Computed values

Crystal  Space group  Case  measured  Theory  Remark  Volume [Å³ per atom]
trigonal Ga3N2Sb  P3m1  -  -  MACE-MPA-0 (machine-learned potential)  -  17
monoclinic ordered Ge0.9375Si0.0625  Pm  ε_[010] = -4.5%, uniaxial  -  Tersoff (force field)  -  22
rhombohedral Zn2SbBr  R-3m  -  -  DFT (r2SCAN)  -  24
w-boron nitride  P63mc  -  BN (F-43m): volume = 5.91 Å³/atom (diffraction)  DFT-LDA  -  6
monoclinic MoReC2Se2  P2/m  -  -  DFT (PBE)  -  16
tetragonal MoCSi  I4mm  (001)-plane biaxial strain: +3%  -  PET-MAD-S 1.6 (machine-learned potential)  -  13
cubic strontium stannate  Pm-3m  -  SrSnO3 (Pnma): volume = 13.13 Å³/atom (diffraction)  DFT (PBEsol)  -  13
Ga2SeS  Cm  -  -  PBE+D3(BJ)  -  23
orthorhombic Mn2PdPtNi4  Pmm2  -  -  PET-OMat-S (machine-learned potential)  -  13
tetragonal Fe4Co5Ni  P4/mmm  ε_[100] = +3%, uniaxial  -  DFT (r2SCAN)  -  11
orthorhombic NbRu3O8  Cmmm  -  -  DFT (PBE)  -  11
monoclinic Ag2GeTe3  Cc  -  -  DFT (PBEsol)  -  30
monoclinic ordered Ge0.5Si4.5C  Pm  -  -  DFT (PBEsol)  -  16
tetragonal Sr2RuTaO6  P4/mmm  ε_[110] = +2.25%, uniaxial  -  SevenNet-l3i5 (machine-learned potential)  -  13
monoclinic Fe3CoB4  Pm  ε_[010] = -1.5%, uniaxial  -  PET-OMat-S (machine-learned potential)  -  8
tetragonal Co2HfSi2  I4/mmm  (001)-plane biaxial strain: -2.4%  -  PET-OMat-S (machine-learned potential)  -  13
orthorhombic Fe3Co2Ni  Cmmm  ε_[010] = -0.5%, uniaxial  -  EAM (force field)  doubtful: it relaxed to a cell whose proportions differ from the given one's by over 8%  11
tetragonal MnCuCd2  P4/mmm  -  -  MACE-MPA-0 (machine-learned potential)  -  17
tetragonal Na2SrGeS4  I-42m  ε_[001] = +3%, uniaxial  unstrained Na2SrGeS4 (R3c): volume = 23.15 Å³/atom (296 K, diffraction)  DFT (r2SCAN)  -  24
monoclinic In2Ga3AlAs6  Cm  ε_[100] = -1%, uniaxial  -  DFT (PBEsol)  -  24
Mg4Zn3O7  R3m  -0.5% biaxial strain in the (0001) plane  -  PET-OMat-S+D3(BJ) (machine-learned potential)  -  10
Ag9InSnBi  Amm2  +0.75% uniaxial strain along [100]  -  MACE-MPA-0 (machine-learned potential)  -  20
La2PtAlSn2  Imm2  -  -  DFT (PBE)  -  27
cubic Mg6FeNiO8  Fm-3m  -  -  DFT (PBE)  not the ground state  10
zinc blende mercuric selenide  F-43m  -  volume = 28.15 Å³/atom (diffraction)  DFT (PBEsol)  -  29
monoclinic InGa3Al2N6  Cm  ε_[010] = +2%, uniaxial  -  PET-OMAD-S+D3(BJ) (machine-learned potential)  -  12
PbSnSTe  Pmmn  -  -  DFT (PBE)  -  30
MnP-type iron monophosphide  -  (001)-plane biaxial strain: -2%  unstrained FeP (Pnma): volume = 11.80 Å³/atom (diffraction)  PET-OMat-S (machine-learned potential)  not the ground state  11
beta-NiZn  Pm-3m  -  volume = 12.30 Å³/atom (diffraction)  DFT (PBEsol)  -  12
orthorhombic Ag3Cu2NiSn2  Pmm2  (001)-plane biaxial strain: -2.25%  -  DFT (PBEsol)  -  16
NaLaZr2O6  Amm2  -  -  SevenNet-0 (machine-learned potential)  -  15
Sn5STe4  I4/mmm  -  -  PET-OMAD-S (machine-learned potential)  -  30